Calculated properties

MoSeTe in Pm, monoclinic, under uniaxial strain of +1.5% in the [001] direction, other dimensions fixed
functional: HSE06@PBE
calculated band gap: 1.22 eV

orthorhombic Ba2SiO4 in Pnma, orthorhombic, 6 GPa
functional: PBEsol
hole mass (harmonic mean over directions): 1.736 m_e

Co2PdNi2 in R-3m, rhombohedral, +1% (0001) biaxial strain
functional: EAM (force field)
volume: 12.1 Å³/atom

In2SeS in P-6m2, +2% biaxial strain in the (0001) plane
functional: PET-MAD-S 1.6+D3(BJ) (machine-learned potential)
lowest optical phonon at the zone centre (negative if imaginary): 21.10 cm⁻¹

TiNi in P-6m2, at 7.5 GPa
functional: PET-MAD-S 1.6 (machine-learned potential)
volume: 12.7 Å³/atom
measured: TiNi (P21/m) at ambient pressure: volume = 13.73 Å³/atom (diffraction)

Ni4TiGeO8 in F-43m, +2.25% biaxial strain in the (111) plane
functional: rigid-ion Morse (force field)
volume: 10.7 Å³/atom

Hg2AsF in R3m
functional: PBEsol
density: 8.450 g/cm³
mean distance to the nearest neighbour: 2.495 Å
lattice constant a: 4.399 Å
lattice constant c: 17.42 Å
mean distance from the F site to its 4 nearest neighbours: 2.561 Å

InScO3 in P3m1, trigonal
functional: PBE
volume: 12.2 Å³/atom